Simulation summary

[PBEsol] lithium antimonide in Pm-3m, #221, V_{Li}⁰ defect (site 2 of 2), 32-atom cell: density of states within about 0.4 eV of the Fermi level = 0.404 states/eV per atom
[PBE] bismuth chromite in R32, #155: volume = 13.2 Å³/atom; vs experimental value: BiCrO3 (C2/c): volume = 11.77 Å³/atom (80 K, diffraction)
[rSCAN] boron nitride in Fmm2, #42, sheet, 3 layers: ionization energy = 6.01 eV
[LDA] Mn1 P2 S6 Sn1 in C2, #5, sheet, 2 layers: theoretical band gap = 0.85 eV
[LDA] C1 Ge1 Si4(010) surface in Cm, #8, 3.6 Å film: electron affinity = 4.38 eV
[HSE06@PBE] Cd2SSe in R3m, (11-20) surface, 6.3 Å film: theoretical band gap = 2.47 eV
[PBEsol] TiNiGeSi in Pmn21, (100) surface, 3.8 Å film: surface energy = 1.45 J/m2
[HSE06@PBE] zinc-blende InP in F-43m, (110) surface, 8.3 Å film: theoretical band gap = 1.93 eV; vs experimental value: bulk InP (sphalerite, F-43m): band gap = 1.35 eV (at Γ)
[rSCAN] PtGe2 in Pnnm, (100) surface, 5.8 Å film (remark: doubtful: it includes the strain energy of another functional's geometry): surface energy = 1.54 J/m2
[PBE] ScInAl2N4 in P3m1, (11-20) surface, 8.3 Å film: ionization energy = 4.75 eV
[PBEsol] Al1 Co2 Pt1(110) surface in Pmmm, #47, 6.4 Å film: density of states within about 0.2 eV of the Fermi level = 1.286 states/eV per atom, spin polarisation near the Fermi level = -63.83 %, largest spin moment on one atom = 1.440 μB
[LDA] germanium monosulfide, sheet: electron affinity = 3.54 eV
[LDA] Li2 Mo1 O6 Zr1(11-20) surface in R-3, #148, 7.6 Å film: mean distance to the nearest neighbour = 1.862 Å, distance between the film's outermost nuclei = 6.886 Å, shortest distance between two atoms = 1.734 Å
[PBE+D3(BJ)] HfPt2S6 in C2/m (remark: doubtful): mean electron effective mass = 0.49 m_e
[rev-vdW-DF2] ordered InP0.5Sb0.5(11-20) surface in R-3m, #166, 8.0 Å film: density of states within about 0.2 eV of the Fermi level = 0.467 states/eV per atom
[PBE] anatase-type zirconia(100) surface, 6.0 Å film: mean distance to the nearest neighbour = 2.005 Å, distance between the film's outermost nuclei = 4.749 Å, shortest distance between two atoms = 1.946 Å
[PBEsol] Al8 C3 N4 in R-3m, #166, V_{N}⁰ defect (site 2 of 2), 45-atom cell: mean outward shift of the defect site's first shell of neighbours = 0.106 Å, largest shift of a host atom = 0.167 Å
[r2SCAN] Ge2 Ni1 Ru1(100) surface in P21, #4, 9.5 Å film: work function = 4.44 eV
[r2SCAN] wurtzite gallium nitride(10-10) surface, 8.4 Å film (remark: doubtful: it includes the strain energy of another functional's geometry): surface energy = 1.78 J/m2
[HSE06@PBE] chalcopyrite In0.5Ga0.5P: theoretical smallest direct gap = 1.959 eV; vs experimental value: In0.5Ga0.5P (alloy, F-43m): band gap = 1.9 eV (295 K)
[WC] chalcopyrite copper indium sulfide(110) surface in I-42d, #122, 5.9 Å film: surface energy = 0.55 J/m2
[PBE] ordered ZnS0.5Se0.5 in Cm, #8: theoretical smallest direct gap = 1.956 eV
[PW91] In1 Li2 Pd1(110) surface in F-43m, #216, 4.5 Å film (remark: doubtful: it includes the strain energy of another functional's geometry): surface energy = 0.72 J/m2
[PBE] Mg2AgZn in Fm-3m, Cu substituting for Ag, 1 in 8: lattice constant a = 6.617 Å, mean distance from the doped site to its 8 nearest neighbours = 2.808 Å, change in volume per atom = -1.064 %
[PBEsol] Al1 As6 Ga4 Sc1 in Cm, #8, H_{i}⁰ defect, 36-atom cell, from the pure elements (remark: doubtful: it includes the strain energy of another functional's geometry): formation energy = 0.62 eV
[HSE03] ordered In0.25Al0.75N(010) surface in Cm, #8, 8.0 Å film: theoretical band gap = 2.52 eV
[HSE06] SiC in P3m1, (11-20) surface, 9.3 Å film (remark: doubtful: the step to a band edge, which was taken from another method's bands, may not hold here): work function = 4.83 eV; vs experimental value: SiC (6H, P63mc): work function = 4.7 eV (300 K, n-type)
[PBE] Hf1 N3 Ru1 Ti1(010) surface in Imm2, #44, 8.3 Å film: electron affinity = 3.51 eV
[PBEsol] Ge2 Sb1 V1 in R3m, #160: lowest optical phonon at the zone centre (negative if imaginary) = 86.47 cm⁻¹
[r2SCAN] As1 Ga3 Sb2(110) surface in Cmc21, #36, 8.3 Å film (remark: doubtful: it includes the strain energy of another functional's geometry): surface energy = 0.50 J/m2
[PBEsol] Bi1 Sb3 Te6(010) surface in Cm, #8, 8.5 Å film: electron affinity = 4.35 eV
[MACE-MPA-0 (machine-learned potential)] ordered Zr0.25Hf0.75O2(010) surface in Cmmm, #65, 10.4 Å film: surface energy = 0.96 J/m2